Calculated properties

At the DFT (PBE) level, PbSnSeTe (R3m, rhombohedral) (at p = 3 GPa) (remark: without LO-TO splitting) shows a maximum zone-center phonon frequency (no LO-TO splitting) of 129 cm^-1.

At the SevenNet-0 (machine-learned potential) level, CaCuSe2 (P4/mmm, tetragonal) (remark: without LO-TO splitting) shows a maximum zone-center phonon frequency (no LO-TO splitting) of 172 cm^-1.

At the PET-MAD-S 1.6 (machine-learned potential) level, PdPtGe (Amm2, orthorhombic) (remark: without LO-TO splitting) shows a maximum zone-center phonon frequency (no LO-TO splitting) of 236 cm^-1.

At the DFT (PBE) level, K2TiAs2 (Ibam) (remark: without LO-TO splitting) shows a maximum zone-center phonon frequency (no LO-TO splitting) of 360 cm^-1.

At the PET-MAD-S 1.6 (machine-learned potential) level, wurtzite GaN (P63mc) (remark: without LO-TO splitting) shows a maximum zone-center phonon frequency (no LO-TO splitting) of 683 cm^-1. Experiment gives GaN (P63mc) a highest zone-centre phonon of 692 cm⁻¹ (300 K, inelastic x-ray scattering).

At the MACE-MPA-0 (machine-learned potential) level, LiBiO3 (R3c, rhombohedral) (remark: without LO-TO splitting) shows a maximum zone-center phonon frequency (no LO-TO splitting) of 617 cm^-1.

At the PET-OMat-S (machine-learned potential) level, TiVCSn (P3m1, trigonal) (remark: without LO-TO splitting) shows a maximum zone-center phonon frequency (no LO-TO splitting) of 668 cm^-1.

According to PET-OMat-S (machine-learned potential), NbMoN2 (Pmm2, orthorhombic) (remark: without LO-TO splitting) has a maximum zone-center phonon frequency (no LO-TO splitting) of 600 cm^-1.

According to RPBE, rock salt CsCl (remark: without LO-TO splitting) has a maximum zone-center phonon frequency (no LO-TO splitting) of 70 cm^-1. When CsCl (Pm-3m) is measured, the highest zone-centre phonon is 101 cm⁻¹ (film, far-infrared transmission).

According to non-SCC DFTB (tight binding), α-cristobalite SiO2 (P41212) (+0.75% shear strain between [110] and [001]) (remark: without LO-TO splitting) has a maximum zone-center phonon frequency (no LO-TO splitting) of 1179 cm^-1. In the lab, unstrained SiO2 (P41212) shows a highest zone-centre phonon of 1196 cm⁻¹ (powder, infrared spectroscopy).

According to DFT (PBEsol), ordered CuSe0.5Te0.5 (P-6m2, hexagonal) (remark: without LO-TO splitting) has a maximum zone-center phonon frequency (no LO-TO splitting) of 189 cm^-1.

At the SevenNet-l3i5 (machine-learned potential) level, YLaAl2O6 (P-3m1, trigonal) (remark: without LO-TO splitting) shows a maximum zone-center phonon frequency (no LO-TO splitting) of 812 cm^-1.